First-principles data

- P2Se (P2_1/m), (001)-plane biaxial strain: -0.75%: DFT-LDA cell volume per atom 19.4 Å³ per atom
- AlIr2Zn (P4/mmm): rev-vdW-DF2 cell volume per atom 13.7 Å³ per atom
- Cd3S2Te4Zn3 (P3m1): DFT-LDA cell volume per atom 27.3 Å³ per atom
- PbB2Se4 (I422): DFT-LDA cell volume per atom 20.8 Å³ per atom
- BiCo4Ga2Nb4Sb (I-4): HSE cell volume per atom 16.4 Å³ per atom
- Ba2Cl2MgSe2 (I4/mmm): PET-OMAD-S (machine-learned potential) cell volume per atom 29.7 Å³ per atom
- GaTaO4 (Cmmm), +1% uniaxial strain along [010]: optB88-vdW cell volume per atom 11.2 Å³ per atom
- chalcopyrite copper gallium telluride: PET-MAD-S 1.6 (machine-learned potential) cell volume per atom 27.4 Å³ per atom
- NiRh4 (C2/m): HSE (remark: doubtful) cell volume per atom 13.3 Å³ per atom
- In2Te (R-3m), under 4 GPa pressure: r²SCAN cell volume per atom 27.9 Å³ per atom
- LaAg5 (P6/mmm): r2SCAN+D3(BJ) cell volume per atom 20.8 Å³ per atom
- NiAs-type magnesium sulfide (P6_3/mmc): PET-OMAD-S (machine-learned potential) cell volume per atom 17.5 Å³ per atom [observed: MgS (Fm-3m): volume 17.61 Å³/atom (diffraction)]
- ZnHfN2 (I-42d): MS-B86bl cell volume per atom 13.6 Å³ per atom
- As2In5P2Sb (R3m): DFT-LDA cell volume per atom 27.7 Å³ per atom
- Ag3Bi6Ni2Pt (R-3): HSE cell volume per atom 23.2 Å³ per atom
- FeIn (P6/mmm): AM05 cell volume per atom 17.4 Å³ per atom
- α-bismuth oxide (P2_1/c), (001)-plane biaxial strain: +1.6%: GGA-PBEsol cell volume per atom 16.6 Å³ per atom [observed: unstrained Bi2O3 (P21/c): volume 16.51 Å³/atom (diffraction)]
- CSi5 (Imm2), under 6 GPa pressure: HSE cell volume per atom 15.5 Å³ per atom
- Cs2S4SnTh (P2/m): SevenNet-0 (machine-learned potential) cell volume per atom 32.5 Å³ per atom
- GaInTe2 (R-3m): GGA-PBEsol cell volume per atom 26.8 Å³ per atom
- zincblende aluminum nitride: PET-OMat-S (machine-learned potential) cell volume per atom 10.7 Å³ per atom [observed: AlN (P63mc): volume 10.43 Å³/atom (diffraction)]
- S5Sb4 (P2_1), under 1 GPa pressure: rVV10 cell volume per atom 27.6 Å³ per atom
- PbNb2GaSb2 (P-4m2): PET-OMat-S (machine-learned potential) cell volume per atom 21.3 Å³ per atom
- Al2CoCu (P4/mmm): HSE (remark: doubtful) cell volume per atom 12.4 Å³ per atom